Computed values

Cs3NbPo4 (I-43m) / r2SCAN+rVV10 / calculated least direct gap with spin-orbit coupling 0.85 eV
Cs4Ag2SbP (Amm2) / r2SCAN+rVV10 / calculated least direct gap with spin-orbit coupling 1.32 eV
K7TaAs4 (Pmn21, no. 31) / r2SCAN+rVV10 / calculated least direct gap with spin-orbit coupling 1.62 eV; vs lab value: band gap = 1.8 eV
KTl2Cl4 (C2/m, no. 12) / r2SCAN+rVV10 / calculated least direct gap with spin-orbit coupling 1.89 eV
ZnScInTe3 (Pnma, no. 62) / r2SCAN+rVV10 / calculated least direct gap with spin-orbit coupling 0.80 eV
NaTeO2Cl (P21/m, no. 11) / r2SCAN / calculated least direct gap with spin-orbit coupling 3.87 eV
Na3Sc3SnO8 (R-3m, no. 166) / r2SCAN / calculated least direct gap with spin-orbit coupling 4.04 eV
Rb2NaScBi2 (Ibam, no. 72) / r2SCAN+rVV10 / calculated least direct gap with spin-orbit coupling 1.05 eV
Ca2MgWO6 (I4/m) / r2SCAN / calculated least direct gap with spin-orbit coupling 3.65 eV
KBa3TaO6 (R-3c, no. 167) / r2SCAN / calculated least direct gap with spin-orbit coupling 3.99 eV
RbNaHfBr6 (P-31c, no. 163) / r2SCAN+rVV10 / calculated least direct gap with spin-orbit coupling 3.76 eV
PaBrCl4 (Pnnm, no. 58) / r2SCAN+rVV10 / calculated least direct gap with spin-orbit coupling 2.51 eV
RbSrI2Cl (P4/mmm, no. 123) / r2SCAN+rVV10 / calculated least direct gap with spin-orbit coupling 4.10 eV
RbTlGeSeS2 (C2/m, no. 12) / r2SCAN+rVV10 / calculated least direct gap with spin-orbit coupling 2.13 eV
TlGeAsO4 (P21/m, no. 11) / r2SCAN+rVV10 / calculated least direct gap with spin-orbit coupling 3.27 eV
Rb2Sb2OF10 (P21/c, no. 14) / r2SCAN / calculated least direct gap with spin-orbit coupling 5.01 eV